## Ti3MoZn (I4mm, tetragonal)
r2SCAN results
volume per atom: 16.0 Å^3/atom

## AuCl (gold(I) chloride) (P4_2/ncm, tetragonal)
r2SCAN results
volume per atom: 26.2 Å^3/atom

## Ca4MgHgAs4 (P2_1, monoclinic)
r2SCAN results
volume per atom: 25.4 Å^3/atom

## CaGeTe2 (R-3m, rhombohedral)
r2SCAN+rVV10 results
volume per atom: 29.4 Å^3/atom

## HfNbBi2 (P4/nmm, tetragonal)
r2SCAN+D4 results
volume per atom: 26.1 Å^3/atom

## Al2Ti3O9 (C2/c, monoclinic)
r2SCAN results
volume per atom: 9.8 Å^3/atom

## Pt3Se4 (R-3m)
r2SCAN+D4 results
volume per atom: 20.1 Å^3/atom

## BaPbHf2(BO3)4 (R-3)
r2SCAN results
volume per atom: 12.7 Å^3/atom

## Zn2AlTaN4 (I-4, tetragonal)
HSE06 results
volume per atom: 12.0 Å^3/atom

## Sc2Be3Zn (P6_3/mmc, hexagonal)
r2SCAN results
volume per atom: 13.8 Å^3/atom

## CaMg2N2 (calcium magnesium nitride) (P-3m1, trigonal)
r2SCAN results
volume per atom: 13.1 Å^3/atom

## Li6Cu2ZnGe3 (Imm2, orthorhombic)
r2SCAN+rVV10 results
volume per atom: 13.1 Å^3/atom

## Fe3Co4 (I4/mmm)
r2SCAN results
volume per atom: 11.3 Å^3/atom

## Mn7Ti2O18 (C2/m, monoclinic)
r2SCAN+U results
volume per atom: 10.0 Å^3/atom

## Bi12WMo3Te2O36 (P1, triclinic)
PBEsol results
volume per atom: 13.5 Å^3/atom

## Hf2TiWAl3 (P6mm, hexagonal)
r2SCAN results
volume per atom: 17.1 Å^3/atom

## BeB2C4N2 (P-3m1, trigonal)
r2SCAN+rVV10 results
volume per atom: 5.8 Å^3/atom

## half-Heusler HfCoSb (F-43m, cubic)
optB86b-vdW results
volume per atom: 18.2 Å^3/atom

## PaS (Fm-3m, cubic)
r2SCAN results
volume per atom: 21.1 Å^3/atom

## CsInTe2 (I-4m2, tetragonal)
r2SCAN results
volume per atom: 40.7 Å^3/atom
experiment: CsInTe2 (C2/c): volume = 42.56 Å³/atom (293 K, diffraction)

## La2SnS5 (Pbam, orthorhombic)
r2SCAN+rVV10 results
volume per atom: 22.5 Å^3/atom

## V12Al3C8 (P6_3/mcm, hexagonal)
r2SCAN results
volume per atom: 10.8 Å^3/atom

## VN (vanadium nitride) (P6_3/mmc, hexagonal)
r2SCAN results
volume per atom: 8.4 Å^3/atom
experiment: VN (Fm-3m): volume = 8.77 Å³/atom (diffraction)

## ZnIn3AsSe4 (R3m)
r2SCAN+rVV10 results
volume per atom: 29.1 Å^3/atom

## Re2AgB3 (P-3m1, trigonal)
r2SCAN+rVV10 results
volume per atom: 10.8 Å^3/atom

## HfS (hafnium monosulfide) (Fm-3m, cubic)
r2SCAN results
volume per atom: 17.0 Å^3/atom

## rock-salt CaO (Fm-3m)
r2SCAN results
volume per atom: 13.8 Å^3/atom
experiment: volume = 13.92 Å³/atom (298 K, diffraction)

## K8Ag4InAl3As8 (Pccm)
r2SCAN+rVV10 results
volume per atom: 25.2 Å^3/atom

## LaMoO4 (C2/c, monoclinic)
r2SCAN+U results
volume per atom: 13.8 Å^3/atom

## Co7Ni8Ga (I4/mmm)
r2SCAN results
volume per atom: 10.8 Å^3/atom

## Sc2O (Fd-3m)
PBEsol results
volume per atom: 15.1 Å^3/atom

## KSrPb2Hf2TiTaS12 (Pm, monoclinic)
r2SCAN results
volume per atom: 23.1 Å^3/atom